Computed values

According to r²SCAN, BaHfP2 [C2/m] has a mean atomic volume of 25 Å3/atom. According to DFT-LDA, SrCa$_{2}$SnO [#123] has a formation enthalpy of -1.9 eV/atom. At the HSE06+D3(BJ) level, ZrSn$_{2}$S$_{5}$Se [#156] ((0001) biaxial strain, ε = +0.8%) shows a mean atomic volume of 22 Å3/atom. According to evGW0@r2SCAN, KTlIn$_{2}$Cl$_{4}$ [#10] has a calculated E$_{g}$ of 3.6 eV. According to DFT-LDA, 3R-MoS$_{2}$ [#160] (remark: without LO-TO splitting) has a maximum zone-center phonon frequency (no LO-TO splitting) of 470 cm^-1. As measured, MoS2 (P63/mmc) has a highest zone-centre phonon of 470 cm⁻¹ (300 K, infrared reflectivity). According to TASK, HfOHI [#166] has a hole effective mass m$_{h}$* harmonically averaged over directions of 0.500 mₑ. According to r²SCAN, AuAsS$_{2}$ [#2] has a m$_{e}$* of 0.42 mₑ. According to r2SCAN+D3(BJ), CaThI$_{4}$Br$_{2}$ [#5] has a m$_{e}$* of 1.69 mₑ. According to PET-OMAD-S (machine-learned potential), Nb$_{2}$W$_{3}$ [#166] has a mean atomic volume of 16 Å3/atom. According to GW (G0W0@r2SCAN), wurtzite BeTe has a calculated E$_{g}$ of 3.3 eV. When BeTe (F-43m) is measured, the band gap is 2.8 eV. At the HSE level, Li$_{2}$MgIn [#225] shows a density of states N(E) averaged over approximately E$_{F}$ ± 0.2 eV of 0.259 states/eV per atom and a mean Fermi speed of 11.73 10⁵ m/s. At the GGA-PBEsol level, Rb$_{2}$AcYTeS$_{3}$ [#6] shows a bulk modulus B$_{0}$ of 35 GPa. According to ωB97X, Ca$_{2}$ScTaO$_{6}$ [#123] has a calculated lowest direct bandgap of 9.622 eV. At the LMBJ level, Zn$_{2}$PN$_{3}$ [#36] (-1% uniaxial deformation along [100]) shows a calculated E$_{g}$ of 3.9 eV. Experimentally, unstrained Zn2PN3 (Cmc21) has a band gap of 4.2 eV (powder, N K-edge X-ray emission and absorption spectroscopy). At the GGA-PBEsol level, Fr5HBr4 [I4/m] shows a formation enthalpy of -1.5 eV/atom. At the HSE level, α-VIr [Cmmm] (+2.4% uniaxial strain along [010]) shows a wavenumber of the lowest-lying optical phonon at the Brillouin zone centre (negative if imaginary) of 125.5 cm^-1. At the BEEF-vdW level, AuZnAl$_{4}$ [#141] shows a mean atomic volume of 18 Å3/atom. At the HISS+SOC level, CaCuSn [P4/nmm] shows a mean atomic volume of 24 Å3/atom. According to TPSSh, SrZnOTe [#36] has a calculated E$_{g}$ of 2.5 eV. According to HSE, A7 Sb (shear strain of +1.12% between the [1$\bar{1}$00] and [0001] directions) (remark: without LO-TO splitting) has a maximum zone-center phonon frequency (no LO-TO splitting) of 167 cm^-1. In the lab, Sb (R-3m) shows a highest zone-centre phonon of 150 cm⁻¹ (at room temperature, by Raman spectroscopy, on crystalline antimony of 99.999% purity). At the r²SCAN level, Be$_{2}$Hg$_{2}$ZnS$_{5}$ [#119] (-2.4% uniaxial deformation along [110]) shows a wavenumber of the lowest-lying optical phonon at the Brillouin zone centre (negative if imaginary) of 17.74 cm^-1, a mean clamped-ion dielectric constant of 6.544 and a long-wavelength refractive index n$_{∞}$ averaged over polarisation directions of 2.558. At the optB86b-vdW level, CdZn$_{3}$O$_{4}$ [#115] shows a calculated E$_{g}$ of 0.3 eV. When CdZn3O4 (alloy, P63mc) is measured, the band gap is 2.46 eV (film, near-band-edge luminescence). At the r²SCAN level, 10H-ZnS ((0001) biaxial strain, ε = -0.8%) shows a wavenumber of the lowest-lying optical phonon at the Brillouin zone centre (negative if imaginary) of 27.70 cm^-1, a mean clamped-ion dielectric constant of 5.426, a long-wavelength refractive index n$_{∞}$ averaged over polarisation directions of 2.329 and an optical birefringence (extraordinary minus ordinary) of 0.018. In the lab, unstrained ZnS (cubic, F-43m) shows an electronic permittivity of 5.1 (298 K). In the lab, unstrained ZnS (wurtzite, P63mc) shows a size of the birefringence of 0.02. In the lab, unstrained ZnS (β, F-43m) shows a refractive index of 2.3 (300 K). According to r²SCAN, PtNi$_{3}$S$_{6}$ [#146] has a formation enthalpy of -0.4 eV/atom. At the GW (G0W0@r2SCAN) level, Rb$_{2}$NaInICl$_{3}$ [#6] shows a calculated E$_{g}$ of 5.5 eV. At the rVV10 level, Ge2Sn3S7Se3 [P3m1] (remark: doubtful: the gap is so narrow that the bands may be crossed or inverted) shows a calculated lowest direct bandgap of 0.435 eV. According to r2SCAN+SOC, ScZrAl4 [F-43m] (on the lattice of ScZrGa4) has a density of states N(E) averaged over approximately E$_{F}$ ± 0.2 eV of 0.348 states/eV per atom. At the HSEsol level, Ga$_{4}$AlPAs$_{4}$ [#160] shows a calculated lowest direct bandgap of 1.487 eV. According to r²SCAN, MgPt$_{2}$In [#139] has a formation enthalpy of -0.7 eV/atom. According to PET-MAD-S 1.6 (machine-learned potential), Ge [I4/mmm] (remark: doubtful: it relaxed to a cell whose proportions differ from the given one's by over 8%) has a mean atomic volume of 19 Å3/atom. Experimentally, Ge (Fd-3m) has a volume of 22.64 Å³/atom (298 K, diffraction). According to PBEsol+D3(BJ), 2H-AlP (at 1 gigapascals) has a calculated E$_{g}$ of 1.8 eV. In experiments on AlP (F-43m) at ambient pressure, the band gap is 2.45 eV (300 K, indirect). At the GGA-PBEsol level, Mg$_{3}$Ir$_{2}$RhGa$_{3}$ [#189] shows a formation enthalpy of -0.5 eV/atom.